Tl3Mn2ZrSe6 (C2/m); r2SCAN+rVV10; n(Tl 6s) per atom summed over filled states: 1.8; thallium 6s band centre (filled states only, Fermi level at zero): -4.92 eV; n(Tl 6p) per atom summed over filled states: 1.0; n(Mn 3d) per atom summed over filled states: 5.3; manganese 3d band centre (filled states only, Fermi level at zero): -3.21 eV; n(Zr 4d) per atom summed over filled states: 2.6
Cs2OsO4 (Cmcm); DFT-HSE06; calculated lowest direct bandgap: 2.64 eV
AgNb3O8 (Ibam); DFT-r2SCAN; me* (DOS): 3.0 m_0; effective conduction band density of states (300 K): 1.3e+20 per cm³; gap to the next-higher conduction band: 0.68 eV; effective mass of holes: 4.0 m_0; hole DOS effective mass: 5.7 m_0; effective density of states for holes at T = 300 K: 3.4e+20 per cm³
La3Ga4Ge (I4/mcm); DFT-r2SCAN; enthalpy of formation: -0.76 eV atom⁻¹
Co3OF5 (Amm2); r2SCAN+U; average QTAIM atomic volume of Co: 8.8 Å3; average QTAIM atomic volume of O: 12.9 Å3; average QTAIM atomic volume of F: 12.4 Å3
La4CoAl (P21/m); DFT-r2SCAN; (ρλ)_max (worst transport axis): 32.7 ×10⁻¹⁶ Ω m²; degree of transport spin polarisation: 7 %
BaCu4O4 (P4/nbm); r2SCAN+U; shortest Cu–O bond length: 1.80 angstrom; shortest Ba–O bond length: 2.76 angstrom
Sc3Bi2Se (C2/m); r2SCAN+rVV10; (ρλ)_max (worst transport axis): 26.7 ×10⁻¹⁶ Ω m²
LaPd3B (P4mm); DFT-r2SCAN; hyperbolic spectral bandwidth Δ(ħω): 0.00 eV; average imaginary part of the interband relative permittivity (800–2500 nm): 33
WSe2 (P-6m2); DFT-HSE06; calculated lowest direct bandgap: 1.96 eV; calculated fundamental gap including spin–orbit effects: 1.46 eV; calculated minimum direct band gap with spin-orbit coupling: 1.67 eV; vs lab value: WSe2 (2H, P63/mmc): smallest direct gap 1.78 eV (single crystal, 117 K, A exciton series limit, n = 2 to 5, thickness above 200 nm, exciton absorption series); WSe2 (layered bulk crystal, P63/mmc): band gap 1.32 eV (scanning tunnelling spectroscopy)
Ca3Ga2GeSi (Imm2); DFT-r2SCAN; n(Ga 4s) per atom summed over filled states: 1.1; gallium 4s band centre (filled states only, Fermi level at zero): -7.19 eV; n(Ga 4p) per atom summed over filled states: 2.7; gallium 4p band centre (filled states only, Fermi level at zero): -3.08 eV; n(Ge 4s) per atom summed over filled states: 1.5; germanium 4s band centre (filled states only, Fermi level at zero): -8.51 eV
NaTlReF6 (P-31c); DFT-HSE06; calculated lowest direct bandgap: 4.16 eV
La3Zn4Si4 (Immm); DFT-r2SCAN (remark: metallic, and in good metals electrons carry most of the heat); Pugh's ratio B/G: 1.41; longitudinal speed of sound: 5.37 km/s; transverse sound velocity: 3.24 km/s; average speed of sound: 3.59 km/s; Debye temperature: 390 K; κL,min: 0.88 W m⁻¹ K⁻¹
Ta3W2Mo (Cmmm); DFT-r2SCAN; free-carrier plasma frequency: 7.21 eV; Fermi-surface rms average of vF: 6.59 ×10⁵ m/s; figure of merit ρ0λ: 7.20 ×10⁻¹⁶ Ω m²; smallest intraband plasma frequency: 6.77 eV; maximum plasma energy ħω_p: 7.72 eV; product of bulk resistivity and mean free path (ρ0λ) along the optimal axis: 6.60 ×10⁻¹⁶ Ω m²
Hf2Ni3Rh3 (Pmmm); DFT-r2SCAN; n(Hf 5d) per atom summed over filled states: 3.0; hafnium 5d band centre (filled states only, Fermi level at zero): -3.01 eV; n(Ni 3d) per atom summed over filled states: 8.8; nickel 3d band centre (filled states only, Fermi level at zero): -1.87 eV; n(Rh 4d) per atom summed over filled states: 8.3; rhodium 4d band centre (filled states only, Fermi level at zero): -2.73 eV
CsMgPO4 (P2_1/c); DFT-r2SCAN; VB1–VB2 splitting: 0.00 eV